Calculated properties

Compound  Space group  Case  Method  Remark  Result  measured
Fe₂Sr₃O₅  Immm, No. 71  -0.5% biaxial strain parallel to (001)  GGA-PBEsol  -  lattice constant a 3.529 Å; lattice constant b 3.766 Å; lattice constant c 20.08 Å; density 5.657 g/cm³; mean distance to the nearest neighbour 2.087 Å; shortest distance from Fe to its first shell of neighbours 1.883 Å  Fe2Sr3O5 (Immm): a = 3.517, b = 3.954, c = 20.917 Å (synchrotron powder X-ray diffraction, on the paper's own axes)
Ni₄SiGe₃  Pm, No. 6  +1% biaxial strain parallel to (010)  GGA-PBE  -  computed band gap 0.00 eV  -
AlCuAg  R3m, No. 160  -  GGA-PBE  -  volume 15.2 Å³/atom  -
rock-salt NbC  Fm-3m, No. 225  -  r2SCAN meta-GGA  -  volume 11.4 Å³/atom  volume = 11.16 Å³/atom (diffraction)
In2MnFeO6  P-6m2  -  GGA-PBEsol  -  net moment 0.85 μB/atom  -
ZnPdMg₂  P4/mmm, No. 123  uniaxial strain ∥ [001]: +0.5%  revPBE  -  lowest optical phonon at the zone centre (negative if imaginary) 104.4 cm⁻¹  -
Al₃P₂As  P3m1, No. 156  -  PBEsol+D3  -  lowest optical phonon at the zone centre (negative if imaginary) 72.44 cm⁻¹  -
Cr₂Ca₂O₅  Pbam, No. 55  +1% biaxial strain parallel to (001)  r2SCAN meta-GGA  not the ground state  largest spin moment on one atom 2.297 μB; energy relative to the unstrained cell 1.491 meV/atom; mean in-plane stress, positive in tension 1.954 GPa  -
SnCu₂MgTe₄  I-4, No. 82  -  GGA-PBEsol  -  energy of formation -0.26 eV/atom  -
2H-AlN  -  -  GW (G0W0 from PBE)  -  computed band gap 5.50 eV  band gap = 5.9 eV
TlBiTe2  R-3m  -  PET-OMat-S (machine-learned potential)  -  shear modulus (Hill average) 13.77 GPa; Young's modulus (Hill average) 35.33 GPa; elastic constant C11 49.16 GPa; elastic constant C12 14.08 GPa; elastic constant C13 20.83 GPa; elastic constant C33 35.32 GPa  -
SnGe5Se2Te4  Cm  -2% uniaxial strain along [001]  GGA-PBE  -  volume 26.8 Å³/atom  -
Al₂AsSb  R3m, No. 160  -  GGA-PBE  -  lowest optical phonon at the zone centre (negative if imaginary) 60.08 cm⁻¹  -
HfZr₃O₈  Amm2, No. 38  uniaxial strain ∥ [100]: -2%  SevenNet-0 (machine-learned potential)  -  volume 11.6 Å³/atom  -
α-MoTe₂  -  +0.75% biaxial strain parallel to (0001)  rev-vdW-DF2  -  volume 25.6 Å³/atom  unstrained MoTe2 (P63/mmc): volume = 24.96 Å³/atom (diffraction)
ZnCdTe₂  P3m1, No. 156  -  bond-order (force field)  -  volume 30.7 Å³/atom  -
GaAl₄InN₆  P3m1, No. 156  +3% biaxial strain parallel to (10-10)  GGA-PBE  -  computed smallest direct gap 1.216 eV  -
rock-salt NaF  -  -  HSE06@PBE  -  computed smallest direct gap 8.245 eV  band gap = 11.5 eV
Cd₄S₂SeTe  C2/m, No. 12  -  GGA-PBEsol  -  density of states within about 0.2 eV of the Fermi level 0.171 states/eV per atom  -
Tl₂Te₅  I4/m, No. 87  -  GGA-PBEsol  -  energy of formation -0.01 eV/atom  -
CuCs₃F₅  P4/mbm, No. 127  -  GGA-PBEsol  doubtful: it includes the strain energy of another functional's geometry  energy of formation -2.32 eV/atom  -
Mo₃Nb  Cmmm, No. 65  uniaxial strain ∥ [010]: +1%  optB88-vdW  -  density of states within about 0.2 eV of the Fermi level 0.532 states/eV per atom; mean Fermi velocity 7.052 10⁵ m/s; energy relative to the unstrained cell 1.224 meV/atom; uniaxial stress, positive in tension 2.439 GPa  -
Nb₂ZrHfO₈  P-4m2, No. 115  +3% biaxial strain parallel to (001)  SevenNet-0 (machine-learned potential)  -  volume 11.8 Å³/atom  -
Al₂In₂AsSb₃  R3m, No. 160  -  r2SCAN meta-GGA  -  volume 30.5 Å³/atom  -
VTiGe₂  Cmmm, No. 65  -  GGA-PBEsol  -  density of states within about 0.2 eV of the Fermi level 0.692 states/eV per atom; mean Fermi velocity 3.130 10⁵ m/s  -
AuKSeO₆  P312, No. 149  12 GPa  GGA-PBE  -  density 5.863 g/cm³; mean distance to the nearest neighbour 1.904 Å  -
Al₈Cu₃Pt₂Co₃  Pmm2, No. 25  -  vdW-DF-C09  -  density of states within about 0.4 eV of the Fermi level 0.401 states/eV per atom  -
TiV2NbO8  Cmm2  -3% uniaxial strain along [001]  GGA-PBEsol  -  volume 10.3 Å³/atom  -
TeSe₅  P1, No. 1  uniaxial strain ∥ [001]: -2%  GGA-PBEsol  without LO-TO splitting  top optical phonon 207 cm-1  -
Sc₂YN₃  P-3m1, No. 164  -2% biaxial strain parallel to (10-10)  GGA-PBEsol  -  density of states within about 0.2 eV of the Fermi level 0.034 states/eV per atom; energy relative to the unstrained cell 14.23 meV/atom; mean in-plane stress, positive in tension -9.439 GPa  -
Ta2Ru2CN3  C2/m  -  GGA-PBEsol  -  energy of formation -0.23 eV/atom  -
rock-salt YN  Fm-3m  +0.8% biaxial strain in the (001) plane  PBE0  -  computed band gap 1.80 eV  unstrained YN (Fm-3m): band gap = 1.5 eV